DFT results

Task: estimate the r2SCAN+SOC result for neutral antisite Y on the Ag sublattice in Al7Ag2Y2Sr [C2/m] (supercell of 36 atoms).
Answer: DOS within ~0.4 eV of EF 0.388 states/eV per atom

Task: estimate the DFT (r2SCAN) result for a vanadium atom occupying a Mo lattice site in MoFeO4 [F-43m] (sublattice concentration 1/4) (remark: doubtful: the run may have ended in a false, metastable or unconverged electronic or spin state).
Answer: DOS within ~0.4 eV of EF 0.340 states/eV per atom and spin polarisation near the Fermi level -100 %

Task: estimate the HSE12s result for a Cd atom occupying an Au lattice site in Au3Ir2Hf3 [P-62m] (sublattice concentration 1/9) (remark: doubtful).
Answer: DOS within ~0.4 eV of EF 0.380 states/eV per atom

Q: What does r2SCAN-L give for BV2 [P-3m1]?
A: The DOS within ~0.4 eV of EF is 0.729 states/eV per atom.

Q: What does hybrid DFT (HSE06) give for D03 GaFe3 [Fm-3m]?
A: The DOS within ~0.4 eV of EF is 0.425 states/eV per atom, the spin polarisation near the Fermi level is -48.77 % and the highest spin magnetic moment among all atomic sites is 3.211 μ_B.
Experimentally, it has an ordered moment of 1.7 μB (for Fe).

Task: estimate the r2SCAN+SOC result for Pt substituting for Au in SrCaAuSi3 [Fmmm] (1 in 4).
Answer: DOS within ~0.4 eV of EF 0.240 states/eV per atom

Task: estimate the vdW-DF3-opt1 result for CuAg7 [I4/mmm].
Answer: DOS within ~0.4 eV of EF 0.279 states/eV per atom

Q: What does MS0 give for a Ni atom occupying a Co lattice site in XA-type CoFe2Si (sublattice concentration 1/8)?
A: The DOS within ~0.4 eV of EF is 0.308 states/eV per atom, the spin polarisation near the Fermi level is 72.32 %, the total spin magnetic moment of the cell is 41 μ_B and the highest spin magnetic moment among all atomic sites is 2.709 μ_B.